DFT results

crystal; symmetry; system; functional; remark; result; experimental value
tetragonal intermetallic NbAl2; No. 139; under an applied pressure of 3 GPa; DFT-PBEsol; -; volume 15.8 Å³ per atom; -
tetragonal ordered BaHf0.5Zr0.5O3; No. 123; -; DFT-PBEsol; -; calculated band gap 3.28 eV; -
Nb2O5; P21/m; +1.2% uniaxial strain along [100]; PET-OMAD-S+D3(BJ) (machine-learned potential); -; volume 11.7 Å³ per atom; unstrained Nb2O5 (C2/c): volume 11.91 Å³/atom (diffraction)
3R-MoSSe; R3m; +2% biaxial strain in the (0001) plane, other dimensions held; PBE+D3(BJ); without LO-TO splitting; highest zone-center phonon frequency 425 cm⁻¹; MoSSe (Janus 2H-type monolayer, P3m1): highest zone-centre phonon 441 cm⁻¹ (monolayer, 298 K, Raman)
alpha-GeTe; No. 160; under an applied pressure of 6 GPa; DFT (LDA); -; lowest optical phonon at the zone centre (negative if imaginary) 66.29 cm⁻¹; -
tetragonal rubidium silver oxide RbAgO; No. 129; at the lattice parameters of RbKO; DFT-HSE06; -; calculated smallest direct gap 1.879 eV; -
KScHf2O6; Amm2; at 15 GPa; DFT-PBE; doubtful; mean electron effective mass 2.82 electron masses; -
rhombohedral AuSbO2; No. 166; -; PET-OMat-S (machine-learned potential); -; "elastic constant C44 1.45 GPa; Poisson's ratio (Hill average) 0.446"; -